Calculated properties

With r²SCAN, we obtain for InGaAl2Sb4 [No. 82] a hole eff. mass (directional harmonic avg.) of 0.136 mₑ.
With rMS-RPBEl, we obtain for melonite (nickel ditelluride) an atomic volume of 22 Å3/atom. When it is measured, the volume is 22.94 Å³/atom (diffraction).
Calculations on Ca2Rh3Cu [R-3m] with r²SCAN yield a DOS within ~0.2 eV of EF of 0.908 states/eV per atom.
With r²SCAN, we obtain for Rb2CdF6 [No. 225] (remark: without LO-TO splitting) a highest phonon wavenumber at q = 0 (without LO–TO splitting) of 472 cm-1.
With vdW-DF2, we obtain for WSi3O8 [Immm] a computed E_gap of 0.0 eV.
With PBEsol, we obtain for KTlSeS [No. 46] (+1.5% uniaxial strain parallel to [010]) (remark: doubtful) a static dielectric constant κ of 13.
Calculations on AgNa2LaI6 [No. 146] with AM05 yield an electron effective mass m* of 1.28 mₑ.
With LDA, we obtain for Sr2MnO3 [No. 71] a DOS within ~0.2 eV of EF of 0.197 states/eV per atom, a spin polarization P close to the Fermi level of -28.07 % and a max. atomic spin moment ms of 3.086 μB.